Simulation summary

TaWS2Se2 (#156), neutral Va_Ta center, 24-atom supercell, elemental reference states | rVV10 | formation energy: 3.7 eV
SiGe (#51), neutral Si_i center, cell size N_atoms = 32 | DFT-PBE | maximum host-atom displacement Δr_max: 0.116 Å
MoWP2Br2, sheet | DFT-r2SCAN | theoretical band gap: 0.4 eV
In3GaN4 (indium gallium nitride) (#6) | DFT-PBE | volume: 15 Å³/atom
CdZnO2 (cadmium zinc oxide) (#156), (11-20) facet, d_slab = 8.4 Å | DFT (LDA) | theoretical band gap: 0.9 eV
Si2CGe (11-20) (#160), d_slab = 3.4 Å | DFT-PBE | CBM depth below vacuum: 4.2 eV
cubic WO3, neutral Va_O center, W-rich environment, 32 atoms per supercell | DFT-PBEsol (remark: doubtful) | formation energy: 0.6 eV
MgZn3S4 (P3m1), (11-20) surface, 5.7 Å film | DFT-PBEsol | CBM depth below vacuum: 3.3 eV
NbMoSSe3 (#156), Br_Se center (site 1 of 3), 1 of 12 replaced | optB88-vdW | N(E) within ~0.4 eV of E_F: 0.503 states/eV per atom
MoGeSi (#107), neutral C_i center, cell size N_atoms = 27 | DFT-PBEsol | N(E) within ~0.4 eV of E_F: 0.223 states/eV per atom
Rh-Cu-Al compound RhCuAl6 (#123), Sn_Al center (next to 9 Al and 4 Rh), 1 of 24 replaced | DFT-r2SCAN (remark: doubtful) | N(E) within ~0.4 eV of E_F: 0.391 states/eV per atom
VCr2AlO6 (vanadium chromium aluminum oxide) (#146) | DFT-HSE06 (remark: not the ground state) | theoretical E_LUMO − E_HOMO: 3.246 eV | maximum local spin moment: 2.501 μ_B
Th-Pt compound ThPt3 (#194) | MACE-MPA-0 (machine-learned potential) | volume: 19 Å³/atom
GaAl2Sb3 (gallium aluminum antimonide) (#156), neutral Ga_Al center (site 2 of 2), cell size N_atoms = 24 | DFT-r2SCAN | avg. 1NN radial relaxation around the defect (+ outward, − inward): -0.009 Å | maximum host-atom displacement Δr_max: 0.011 Å
PbTe (lead telluride) (#194), (010) facet, d_slab = 15.5 Å | revTPSS (remark: doubtful: it includes the strain energy of another functional's geometry) | surface energy per unit area: 0.3 J m⁻²
HfZrN2 (hafnium zirconium nitride) (#123) | DFT-PBE | volumetric mass density: 10.37 g cm⁻³ | avg. NN distance r_NN: 2.284 Å | average distance d_avg from Zr to the 6 nearest atoms: 2.284 Å | average distance d_avg from Hf to the 6 nearest atoms: 2.284 Å
NaCl-type LiI (001), d_slab = 14.8 Å | RPBE (remark: doubtful: it includes the strain energy of another functional's geometry) | surface energy per unit area: 0.0 J m⁻²
TiTe2 (titanium telluride) (#227) | PET-OMat-S (machine-learned potential) | volume: 28 Å³/atom [lab value: TiTe2 (P-3m1): volume = 26.76 Å³/atom (diffraction)]
BiYO2Te (100) (#107), d_slab = 3.9 Å | DFT (LDA) | avg. NN distance r_NN: 2.288 Å | slab thickness between the outermost nuclei: 3.778 Å | shortest interatomic contact: 2.060 Å
hexagonal CdTe (10-10), d_slab = 12.1 Å | DFT-PBE | avg. NN distance r_NN: 2.813 Å | slab thickness between the outermost nuclei: 9.969 Å | shortest interatomic contact: 2.741 Å
BaSrTi2O6 (barium strontium titanium oxide) (#225) | DFT-PBEsol | volume: 12 Å³/atom
WMoN2 (tungsten molybdenum nitride) (#44), (100) facet, d_slab = 5.7 Å | PET-OMAD-S (machine-learned potential) | surface energy per unit area: 1.9 J m⁻²
W2MoS6 (tungsten molybdenum sulfide), neutral Va_S center (next to 3 W) in a sheet, cell size N_atoms = 27 | DFT-PBE | CBM depth below vacuum: 4.4 eV
CoZn3O4 (Pm), Al substituting for Zn (site 3 of 3), 1 in 12 | DFT-PBEsol | total spin moment m_s of the cell: 0.000 μ_B | maximum local spin moment: 2.176 μ_B